Simulation summary

When AlBAs₂ (P4̄m2, no. 115) ((100) biaxial strain, ε = -1%) is calculated with HSE06 hybrid DFT, the calculated E_g (direct) is 1.157 eV.
We ran SCAN+rVV10 on ordered Ga₀.₈Al₀.₂N (R3m, no. 160) and found that its calculated E_g (direct) is 2.384 eV. When Ga0.8Al0.2N (alloy, wurtzite, P63mc) is measured, the band gap is 3.88 eV (film, 295 K, optical transmission).
We ran r2SCAN meta-GGA on LaTaO₄ (lanthanum orthotantalate) (I4₁/amd, no. 141) and found that its calculated E_g (direct) is 5.109 eV.
We ran RS-DDH on RbLi2SeCl (I4mm) (on the lattice of CsLi2SeCl) and found that its calculated E_g (direct) is 4.911 eV.
We ran vdW-DF-C09 on Zn₃SiGe₂P₆ (C2, no. 5) and found that its calculated E_g (direct) is 0.440 eV.
We ran PBE0 on Pb₂CdSSe₂ (Imm2, no. 44) and found that its calculated E_g (direct) is 2.279 eV.
We ran DSH on ordered Mg₀.₅Zn₀.₅O (P4̄m2, no. 115) and found that its calculated E_g (direct) is 5.095 eV. Measurements on Mg0.5Zn0.5O (alloy, P63mc) find a band gap of 4.5 eV (film).
We ran MS-PBEl on CsKTiF₆ (P312, no. 149) (fixed CsKZrF₆ cell) and found that its calculated E_g (direct) is 5.354 eV.
We ran HSE06 hybrid DFT on H₄PbNCl₃ (R3, no. 146) (under 4 GPa pressure) and found that its calculated E_g (direct) is 3.395 eV.
When BiSbSeTe₂ (C2/m, no. 12) is calculated with HSE06+D3(BJ), the calculated E_g (direct) is 0.234 eV.
When PbN₃Cl (P2₁/m, no. 11) is calculated with SG4, the calculated E_g (direct) is 2.909 eV.
When PbGe₄SeTe₄ (I4/mmm, no. 139) is calculated with HSE06 hybrid DFT, the calculated E_g (direct) is 0.696 eV.